First-principles data

ZnNdAsO (P4/nmm) was studied in r2SCAN, where its BTE-calculated LTC along the a axis at 300 K using r2SCAN equals 7.79 W/m·K, its lattice thermal conductivity along the b axis at 300 K (BTE, r2SCAN) equals 7.79 W/m·K, its lattice thermal conductivity along [001] at 300 K obtained by solving the BTE with r2SCAN force constants equals 2.96 W/m·K, its Λ_50 at 300 K (phonon BTE, r2SCAN) equals 18.6 nm, its isotope-pure κ_ph at T = 300 K, averaged over directions (BTE, r2SCAN) equals 6.26 W/m·K and its four-phonon scattering fraction for heat-carrying modes at 300 K from the Boltzmann transport equation with r2SCAN equals 8.0 %.
Within r2SCAN+rVV10, the GaAuSe2 (110) surface (I-42d) (remark: perhaps lowered by a distortion) is found to have a surface formation energy of 0.30 J/m2.
Cd2HgMgS4 (I-42m) was studied in strained cells' levels (r2SCAN, without spin-orbit coupling), where its electron deformation potential equals 3.6 eV.
Within r2SCAN, Ta12Na3O31 (Pm) is found to have a difference in reflectivity between polarization directions at a wavelength of 633 nm of 1 points, a mean imaginary relative permittivity ε″ due to interband transitions in the 800–2500 nm range of 0.0, a volume-normalized absorption cross-section of a small spherical particle in water, averaged over λ = 700–1350 nm of 0.292 μm² per μm³ and a volume-normalized absorption cross-section of a small spherical particle in water, averaged over λ = 400–700 nm of 0.2 μm² per μm³.
the Ga3Mg5Ba (010) surface (Cmcm) was studied in r2SCAN, where its WF equals 3.10 eV.
Ir3ScB (Pm-3m) was studied in r2SCAN (remark: with spin-orbit coupling), where its decomposition energy ΔE_d (compound minus competing phases) equals 104 meV atom⁻¹.
Within HSE06, BiIn8As7 (F-43m) is found to have a calculated band gap E_g of 0.00 eV.
Within derived from displacements and Berry phases for the dielectric response (r2SCAN+U), VMnLiF6 (P321) is found to have a mean wavenumber of the polar vibrational modes of 211 1/cm.
CoI2O6 (P2_1) was studied in Boltzmann equation in r2SCAN+U (remark: without scattering by spins), where its ratio of the largest to the smallest principal lattice thermal conductivity at 300 K in r2SCAN with a Hubbard U correction equals 1.76, its lattice thermal conductivity along the least conductive direction at 300 K (r2SCAN+U) equals 1.53 W/m·K and its κ_l,avg (300 K, phonon BTE, r2SCAN+U) equals 2.24 W/m·K.
Within r2SCAN+rVV10, AlCuCl4 (P-42c) is found to have a density ρ of 2.75 g/cm3, a decomposition energy ΔE_d (compound minus competing phases) of 6 meV atom⁻¹ and an E_coh of 3.63 eV atom⁻¹.
Within r2SCAN+rVV10, rock-salt SrTe (Fm-3m) is found to have a lattice thermal conductivity along the most conductive direction at 300 K (BTE, r2SCAN) of 11.19 W/m·K.
tetragonal BaO2 (I4/mmm) was studied in r2SCAN, where its atomic volume equals 16.6 Å³/atom. In the lab, BaO2 (I4/mmm) shows a volume of 16.52 Å³/atom (diffraction).
Within G0W0 with spin-orbit coupling, Zn2SiTe4 (I-42m) is found to have a calculated band gap E_g of 2.07 eV.
Cu3GaS4 (I-42m) was studied in HSE06, where its density ρ equals 4.40 g/cm3 and its decomposition energy ΔE_d (compound minus competing phases) equals 85 meV atom⁻¹.
Within r2SCAN+rVV10, AlGa2Er6 (Pnma) is found to have a bulk modulus B_0 of 63 GPa.
CuAs2O6 (C2/c) was studied in r2SCAN+U, where its largest atom-resolved magnetic moment equals 0.77 Bohr magnetons, its spontaneous magnetization equals 0.00 T and its energy by which FM order is favored over the best competing order equals -2.7 meV per magnetic atom.
BaLiP (P6_3/mmc) was studied in PBEsol, with HSE06's band energies, where its acoustic-phonon resistivity share ρ_ac/ρ for electrons (nearest 5%) equals 5 %, its electron momentum relaxation time equals 13 fs, its mobility of electrons along the most favourable axis, calculated with full matrix elements equals 56 cm² V⁻¹ s⁻¹, its abs(S) at n_e = 10¹⁸ cm⁻³ (same model) equals 510 μV K⁻¹, its electron density-of-states effective mass (HSE06) equals 1.21 mₑ and its basal-plane electron mobility (tetragonal, trigonal or hexagonal crystal) equals 56 cm² V⁻¹ s⁻¹.
2H-AgCoO2 (P63/mmc) was studied in r2SCAN+rVV10, where its magnetic moment per atom equals 0.00 Bohr magnetons per atom.
Ti3CaO7 (Pnma) was studied in DD-r2SCANH, where its calculated band gap E_g equals 5.51 eV.
ZnSr3Na3 (Imm2) was studied in r2SCAN, from the Fermi surface, where its mean intraband plasma frequency equals 3.46 eV.
the La3Sb2O (001) surface (Pnma) was studied in r2SCAN+rVV10, where its surface formation energy equals 0.83 J/m2.
Within r2SCAN+DMFT at 600 K with no U on the anions, paramagnetic, from the conductivity under 0.5 eV, MgTi5N6 (C2/m) is found to have a DMFT plasma frequency from the optical conductivity below 0.5 eV of 5.09 eV.
CuCd2AlTe4 (I-42m) was studied in r2SCAN+rVV10, where its atomic volume equals 30.6 Å³/atom.
Within r2SCAN, AlInCu2Se3S (P1) is found to have an atomic volume of 22.2 Å³/atom.